Calculated properties

| Formula | Space group | System | Method | Remark | Volume [Å³/atom] | measured |
|---|---|---|---|---|---|---|
| Si6H22N2O6P2 | P2_1/c | - | rVV10 | - | 12.1 | - |
| Pd5Ni4 | Immm | +2% uniaxial strain along [100] | SevenNet-0 (machine-learned potential) | - | 13.5 | - |
| BaZrSn2O7 | C2 | - | r2SCAN meta-GGA | - | 16.1 | - |
| Cu4SnO5 | I4/m | - | MACE-MPA-0 (machine-learned potential) | - | 11.2 | - |
| hexaindium heptasulfide | P2_1/m | +0.8% [010] uniaxial strain | r2SCAN meta-GGA | - | 23.5 | unstrained In6S7 (P21/m): volume 22.86 Å³/atom (diffraction) |
| MgHf2Ni9 | P4/mmm | (001) plane strained biaxially by +1.6% | r2SCAN meta-GGA | - | 12.4 | - |
| ordered Sc0.5Ga0.25Al0.25N | I-4 | - | MACE-MPA-0 (machine-learned potential) | - | 12.8 | - |
| silver bismuth telluride | R3m | - | DFT-LDA | - | 34.9 | AgBiTe2 (P-3m1): volume 29.89 Å³/atom (diffraction) |
| La3Al15Zr5O37 | Cc | - | DFT (PBEsol) | doubtful: the cell isn't fully relaxed | 11.0 | - |
| WAlO4 | Imm2 | - | r2SCAN meta-GGA | - | 10.1 | WAlO4 (C2/m): volume 9.78 Å³/atom (diffraction) |
| PtTl2F6 | P-3m1 | +1.5% [1-100] uniaxial strain | PET-OMat-S (machine-learned potential) | - | 17.8 | - |
| Li2CaMgF6 | R3 | - | HSE06 hybrid DFT | - | 11.3 | - |
| CrCo | P-6m2 | - | HSE06 hybrid DFT | - | 10.3 | - |
| Ni2Cu7 | Immm | - | MACE-MPA-0 (machine-learned potential) | - | 11.7 | - |
| neptunium nitride | P6_3mc | - | HSE06 hybrid DFT | - | 19.3 | - |
| AgBSi4N4 | P-43m | - | PET-OMAD-S (machine-learned potential) | - | 27.7 | - |